Simulation summary

According to MACE-MPA-0 (machine-learned potential), double perovskite Ba₂MgWO₆ in Fm3̄m has an atomic volume of 14 Å³/atom. In experiments on it, the volume is 13.32 Å³/atom (diffraction). At the DFT-PBEsol level, cubic CdS in F4̄3m shows an atomic volume of 25 Å³/atom. Experimentally, it has a volume of 24.81 Å³/atom (diffraction). At the DFT-PBE level, delta-TiH₂ ((001) biaxial strain, ε = +1%) shows an atomic volume of 7 Å³/atom. In experiments on unstrained TiH2 (Fm-3m), the volume is 7.42 Å³/atom (diffraction). According to DFT-PBEsol, MgMoN2 in P63/mmc (at 4 GPa) has an atomic volume of 9 Å³/atom. When MgMoN2 (P63/mmc) at ambient pressure is measured, the volume is 9.68 Å³/atom (298 K, diffraction). According to PET-OMAD-S (machine-learned potential), PbTiO₃ in P4mm ((001) biaxial strain, ε = +2%) has an atomic volume of 13 Å³/atom. When unstrained PbTiO3 (P4mm) is measured, the volume is 12.68 Å³/atom (298 K, diffraction). At the DFT (LDA) level, MgAgAs-type ScAuSn shows an atomic volume of 21 Å³/atom. When it is measured, the volume is 22.04 Å³/atom (diffraction). According to MS2, KCl has an atomic volume of 31 Å³/atom. In the lab, KCl (Fm-3m) shows a volume of 31.08 Å³/atom (298 K, diffraction). At the DFT-PBEsol level, Ti₂PtAl in P3m1 shows an atomic volume of 16 Å³/atom. At the DFT (LDA) level, TaAl in P4/mmm shows an atomic volume of 16 Å³/atom. According to DFT-PBEsol, rock-salt BaS in Fm3̄m ((111) biaxial strain, ε = +0.75%) has an atomic volume of 32 Å³/atom. Experiment gives unstrained BaS (Fm-3m) a volume of 32.58 Å³/atom (diffraction). According to DFT (LDA), BN in F4̄3m ((111) biaxial strain, ε = +2%) has an atomic volume of 6 Å³/atom. When unstrained BN (F-43m) is measured, the volume is 5.91 Å³/atom (diffraction). According to PET-OMAD-S (machine-learned potential), D022 TiAl₃ in I4/mmm (at 3 GPa) has an atomic volume of 15 Å³/atom.